{"compound": "PtPdSe4", "space_group": "P21/c", "method": "r²SCAN+rVV10", "lowest optical phonon at the zone centre (negative if imaginary) [cm⁻¹]": 12.06}
{"compound": "K2GeF2Cl4", "space_group": "I4/mmm", "method": "SevenNet-l3i5 (machine-learned potential)", "lowest optical phonon at the zone centre (negative if imaginary) [cm⁻¹]": -40.67}
{"compound": "InGa2BSb4", "space_group": "Pm", "system": "(001)-plane biaxial strain: +3%, cell clamped out of plane", "method": "MACE-MPA-0 (machine-learned potential)", "lowest optical phonon at the zone centre (negative if imaginary) [cm⁻¹]": 42.06}
{"compound": "SrPtO3", "space_group": "Imma", "system": "+1% (100) biaxial strain", "method": "DFT-r2SCAN", "lowest optical phonon at the zone centre (negative if imaginary) [cm⁻¹]": 98.75}
{"compound": "Sc2AsS", "space_group": "P63/mmc", "method": "DFT-PBEsol", "lowest optical phonon at the zone centre (negative if imaginary) [cm⁻¹]": 89.07, "resistivity from phonons at 300 K (in the basal plane) [μΩ cm]": 18.75, "resistivity from phonons at 300 K (along c) [μΩ cm]": 39.26, "electron-phonon coupling constant λ": 0.262, "electrons' mean free path at 300 K [nm]": 7.645}
{"compound": "chalcopyrite NaPN2", "method": "DFT-PBEsol", "lowest optical phonon at the zone centre (negative if imaginary) [cm⁻¹]": 148.8, "mean electronic relative permittivity": 4.068, "long-wavelength refractive index (mean over directions)": 2.017, "birefringence (extraordinary less ordinary index)": -0.015}
{"compound": "vacancy-ordered double perovskite Rb2SnCl6", "space_group": "Fm-3m", "system": "-1% uniaxial strain along [001]", "experiment": "unstrained Rb2SnCl6 (Fm-3m): refractive index 1.665 (powder, at 589 nm, grain immersion in white light)", "method": "DFT-r2SCAN", "lowest optical phonon at the zone centre (negative if imaginary) [cm⁻¹]": 27.28, "mean electronic relative permittivity": 2.745, "long-wavelength refractive index (mean over directions)": 1.657, "birefringence (extraordinary less ordinary index)": 0.000}
{"compound": "Sc2CrAuC", "space_group": "P4/mmm", "system": "at 4 GPa", "method": "SevenNet-0 (machine-learned potential)", "lowest optical phonon at the zone centre (negative if imaginary) [cm⁻¹]": 45.81}